WMoC (P3m1) | DFT (PBEsol) | density of states within about 0.2 eV of the Fermi level: 0.474 states/eV per atom | mean Fermi velocity: 6.438 10⁵ m/s | shear modulus (Hill average): 164.7 GPa | Young's modulus (Hill average): 420.7 GPa | elastic constant C11: 532.1 GPa | elastic constant C12: 149.6 GPa
HfNbN2 (No. 187) | r2SCAN meta-GGA | density of states within about 0.2 eV of the Fermi level: 0.426 states/eV per atom | mean Fermi velocity: 3.459 10⁵ m/s | Drude plasma energy (mean over directions): 3.653 eV | Drude plasma energy (in the basal plane): 4.173 eV | Drude plasma energy (along c): 2.282 eV | resistivity times mean free path, ρλ (mean over directions): 14.31 10⁻¹⁶ Ω m²
beta-molybdenum diboride, +1% biaxial strain in the (0001) plane | DFT (PBEsol) | density of states within about 0.2 eV of the Fermi level: 0.308 states/eV per atom | Drude plasma energy (mean over directions): 6.106 eV | Drude plasma energy (in the basal plane): 5.429 eV | Drude plasma energy (along c): 7.274 eV | resistivity times mean free path, ρλ (mean over directions): 9.060 10⁻¹⁶ Ω m² | resistivity times mean free path, ρλ (in the basal plane): 10.70 10⁻¹⁶ Ω m²
B2 MgAg, +2.4% biaxial strain in the (110) plane | DFT (PBEsol) | density of states within about 0.2 eV of the Fermi level: 0.282 states/eV per atom | mean Fermi velocity: 12.69 10⁵ m/s | Drude plasma energy (mean over directions): 8.425 eV | resistivity times mean free path, ρλ (mean over directions): 9.220 10⁻¹⁶ Ω m² | mean in-plane stress, positive in tension: 3.020 GPa
NbTiMo2 (No. 65) | DFT (PBEsol) | density of states within about 0.2 eV of the Fermi level: 1.051 states/eV per atom | mean Fermi velocity: 4.096 10⁵ m/s | shear modulus (Hill average): 68.09 GPa | Young's modulus (Hill average): 184.4 GPa | Poisson's ratio (Hill average): 0.354 | longitudinal speed of sound in a polycrystal: 5.875 km/s
hexagonal rhenium diboride | DFT (PBEsol) | density of states within about 0.2 eV of the Fermi level: 0.211 states/eV per atom | shear modulus (Hill average): 286.2 GPa | Young's modulus (Hill average): 679.4 GPa | elastic constant C11: 667.0 GPa | elastic constant C12: 173.3 GPa | elastic constant C13: 138.2 GPa [measured: shear modulus = 273 GPa (hexagonal ReB2 type, 295 K, resonant ultrasound spectroscopy), Young's modulus = 712 GPa, C11 = 674 GPa (hexagonal ReB2 type, 295 K, resonant ultrasound spectroscopy), C12 = 192 GPa (hexagonal ReB2 type, 295 K, resonant ultrasound spectroscopy), C13 = 185 GPa (295 K, resonant ultrasound spectroscopy)]
scandium monoarsenide (No. 225), on the lattice of ScSb | r2SCAN meta-GGA | density of states within about 0.2 eV of the Fermi level: 0.088 states/eV per atom
AuCu3-type ScIn3, on the lattice of YIn3 | DFT (PBE) | density of states within about 0.2 eV of the Fermi level: 0.508 states/eV per atom | mean Fermi velocity: 6.436 10⁵ m/s